Simulation summary

## tetragonal lanthanum aluminium oxide (LaAlO<sub>3</sub>) in I4/mcm
DFT (LDA) results
theoretical band gap: 3.3 eV
observed: LaAlO3 (perovskite): band gap 5.6 eV (d-state bandgap)

## rhombohedral YLiPCl in R3m, under biaxial strain of +0.75% in the (0001) plane
PBE+D3(BJ) results
theoretical band gap: 2.0 eV

## tetragonal ordered Sn<sub>0.5</sub>Ge<sub>0.5</sub>C<sub>3</sub> in P-42m
DFT (LDA) results
hole mass (harmonic mean over directions): 0.422 m_e

## rhombohedral hafnium(IV) silicate (HfSiO<sub>4</sub>) in R-3m
DFT-PBEsol results
volume: 9 Å³ per atom
observed: HfSiO4 (I41/amd): volume 10.73 Å³/atom (diffraction)